Measurements on Al1 Ga3 N4 (alloy, P63mc) find a band gap of 3.95 eV (film, 106 nm, 300 K, spectroscopic ellipsometry).
Task: estimate the GW (G0W0 from PBE) result for Al1 Ga3 N4 [P3m1].
Answer: calculated band gap Eg 3.33 eV

Q: What does SevenNet-l3i5 (machine-learned potential) give for Ba2 O6 Pb1 Sn1 [P4/mmm] (+0.5% (001) biaxial strain)?
A: The average volume per atom is 15.7 A^3/atom.

Q: What does MACE-MPA-0 (machine-learned potential) give for FeCoB2 [Pmc21] (+2.4% uniaxial strain along [001], other dimensions held)?
A: The E_strain is 5.086 meV/atom and the uniaxial tensile stress (negative in compression) is 8.481 GPa.

Q: What does PBE+D3 give for Mg1 O2 Zn1 [R-3m]?
A: The average volume per atom is 9.8 A^3/atom.